Simulation summary

| compound | space group | functional | average volume per atom [Å^3/atom] | experiment |
|---|---|---|---|---|
| monoclinic NaMnO2 (sodium manganese oxide) | P2/c | DFT (r2SCAN) | 10.7 | NaMnO2 (C2/m): volume 10.70 Å³/atom (diffraction) |
| rhombohedral HgMgSeTe | R3m | PET-OMAD-S (machine-learned potential) | 30.5 | - |
| rhombohedral K4ZnBi2 intermetallic | R-3m | DFT (PBEsol) | 43.7 | K4ZnBi2 (C2221): volume 40.82 Å³/atom (293 K, diffraction) |
| orthorhombic Al2Ge2Se3S | Fmm2 | hybrid DFT (HSE06) | 22.7 | - |